Calculated properties

hybrid DFT (HSE06) predicts that CaTiSeO6 (P312, No. 149) has a computed band gap of 3.71 eV.
PET-OMat-S (machine-learned potential) predicts that MgMn5Se6 (P-62m) has a shear modulus (Hill average) of 13.54 GPa, a Young's modulus (Hill average) of 37.32 GPa, an elastic constant C11 of 70.98 GPa, an elastic constant C12 of 57.72 GPa, an elastic constant C13 of 31.80 GPa and an elastic constant C33 of 78.45 GPa.
PBE0 predicts that LaCrCl2F4 (I4/mmm, No. 139) (AFM, alternating (110) planes) (remark: doubtful: it includes the strain energy of another functional's geometry) has an energy relative to the ferromagnetic start of -0.82 meV per Cr atom.
rev-vdW-DF2 predicts that Al3As2Sb (Immm, No. 71) has a density of states within about 0.2 eV of the Fermi level of 0.340 states/eV per atom.
hybrid DFT (HSE06) gives Fe5Co6Ga (Cmmm) (+0.75% shear strain between [001] and [010]) a computed band gap of 0.00 eV.
DFT-PBEsol gives Fe2PtB2 (P4/mbm, No. 127) a bulk modulus of 262 GPa.
PET-OMat-S (machine-learned potential) gives Sc3As2Se (P63/mmc, No. 194) a volume of 20.8 Å³ per atom.
TASK predicts that Ag2CO3 (P21/m) has a mean electron effective mass of 0.75 electron masses.
PET-OMat-S (machine-learned potential) predicts that Si2CO6 (C2, No. 5) (+0.5% equibiaxial strain in (001)) has an energy relative to the unstrained cell of 0.299 meV/atom and a mean in-plane stress, positive in tension of 0.855 GPa.
MACE-MPA-0 (machine-learned potential) predicts that calcium orthostannate (Ca2SnO4) (Fddd, No. 70) has a formation energy of -2.51 eV per atom.
HSE12s predicts that BaCa2NP (P4/mmm) (at 4.5 GPa) has a computed band gap of 0.44 eV.
DFT-PBEsol predicts that chalcopyrite silver thiogallate (-1.6% equibiaxial strain in (100)) has a hole mass (harmonic mean over directions) of 0.364 m_e, an energy relative to the unstrained cell of 2.341 meV/atom and a mean in-plane stress, positive in tension of -1.055 GPa.
DFT (r2SCAN) predicts that ZrOs2Sn (Fm-3m, No. 225) (remark: doubtful) has a mean electron effective mass of 0.63 electron masses.
DFT-PBEsol gives Rb2RuF6 (P-3m1, No. 164) a bulk modulus of 25 GPa.
DFT-PBEsol gives wurtzite beryllia a mean electron effective mass of 0.59 electron masses.
BEEF-vdW predicts that Cr5Ge3 (I4/mcm, No. 140) (remark: doubtful: it includes the strain energy of another functional's geometry) has a formation energy of 0.06 eV per atom.
WC gives Na2ZnSnSe4 (I-42m, No. 121) (2 GPa) a volume of 22.1 Å³ per atom.
DFT-PBEsol predicts that Pd3Sb2 (Ibam) has a density of states within about 0.2 eV of the Fermi level of 0.399 states/eV per atom, a shear modulus (Hill average) of 32.35 GPa, a Young's modulus (Hill average) of 89.45 GPa, a Poisson's ratio (Hill average) of 0.383, a longitudinal speed of sound in a polycrystal of 4.117 km/s and a transverse speed of sound in a polycrystal of 1.795 km/s.
DFT-PBEsol predicts that L21 NbCo2Al (all spins aligned parallel) has a net magnetic moment of 0.50 μB per atom. Experimentally, NbCo2Al (Fm-3m) has a saturation moment per atom of 0.3375 μB.
vdW-DF-cx predicts that LaLi3Al2 (P6/mmm, No. 191) has a volume of 21.2 Å³ per atom.
hybrid DFT (HSE06) predicts that CsLiWO4 (I-4) has a volume of 22.3 Å³ per atom.
DFT (r2SCAN) predicts that ordered Sn0.25Ge0.75Te (Pmmm, No. 47) has a formation energy of -0.05 eV per atom.
BEEF-vdW predicts that Cd2CuC10N4O8H14Cl4 (P-1, No. 2) has a formation energy of -0.60 eV per atom.
SevenNet-0 (machine-learned potential) predicts that Ir7Cd (Fm-3m) has a bulk modulus of 300 GPa.